First-principles data

Calculations on GaAlSb2S6 (#160) with rVV10 yield a formation energy from the elements of -0.6 eV per atom.

Calculations on MgCdSeTe (#160) with PBEsol yield a bulk modulus of 43 GPa.

Calculations on Zn2As2O7 (C2/m) (at 15 GPa) with PBEsol0 (remark: without LO-TO splitting) yield a highest-frequency Γ mode without LO–TO splitting of 1109 1/cm.

Calculations on CaAuPdGe2 (#119) with r²SCAN yield an atomic volume of 20 Å³ per atom.

Calculations on La2Al3Ge (#25) with r²SCAN+D3(BJ) yield a formation energy from the elements of -0.7 eV per atom.

With PBEsol, we obtain for In2Ga3AlP2As4 (#1) a formation energy from the elements of -0.3 eV per atom.

Calculations on D022 VPt3 (#139) (biaxial ε∥ = +2%, (100) plane) with LDA yield a density of states within about 0.2 eV of the Fermi energy of 1.004 states/eV per atom, a mean Fermi speed of 2.984 10⁵ m/s, a degree of spin polarisation around EF of 18.33 % and a max. atomic spin moment ms of 0.408 μ_B. Experimentally, unstrained VPt3 (phase not stated) has an ordered moment of 1 μB (for V, 1.7 K, atomically ordered).

Calculations on TaZrC2 (Pmmn) (on the lattice of TaNbC2) with r²SCAN yield a dimensionless electron–phonon coupling λel-ph of 0.508 and an electronic mean free path ℓ at room temperature of 7.700 nm.

Calculations on PtPdIn (#12) (strained +1.8% in shear between [010] and [001]) with r²SCAN yield a wavenumber of the lowest-lying optical phonon at the Brillouin zone centre (negative if imaginary) of 69.05 1/cm.

With PBEsol, we obtain for Nb2TiAu2 (#139) (at the lattice parameters of Nb2VAu2) an electrical resistivity at 300 K of 33 μΩ·cm.

Calculations on Au2AgIn2Sn (#115) (under biaxial strain of -2.25% in the (001) plane, other dimensions fixed) with PBEsol (remark: doubtful) yield an energy relative to the unstrained structure of 12.47 meV per atom.

Calculations on ZrRhAl5 (#123) with rVV10 yield a density of states within about 0.2 eV of the Fermi energy of 0.343 states/eV per atom.

With vdW-DF-C09, we obtain for Mg3Sc6Hf2Ti (#65) an atomic volume of 22 Å³ per atom.

With r²SCAN, we obtain for Cs2HgClBr3 (#71) (biaxial ε∥ = -0.5%, (100) plane) (remark: without LO-TO splitting) a highest-frequency Γ mode without LO–TO splitting of 174 1/cm.

Calculations on beta-SeO2 (#26) with r²SCAN+rVV10 yield an atomic volume of 14 Å³ per atom. Measurements on SeO2 (P42/mbc) find a volume of 14.58 Å³/atom (139 K, diffraction).

With r²SCAN+D3(BJ)-ATM, we obtain for AlB2-type TiB2 (P6/mmm) a density of states within about 0.4 eV of the Fermi energy of 0.133 states/eV per atom, a polarization-averaged intraband plasma energy of 3.734 eV, a Drude ħω_p (ab-plane component) of 3.831 eV, a direction-averaged ρλ of 22.49 10⁻¹⁶ Ω m², a basal-plane ρλ of 20.66 10⁻¹⁶ Ω m² and a c-axis resistivity scaling figure of merit (ρ0λ) of 27.35 10⁻¹⁶ Ω m².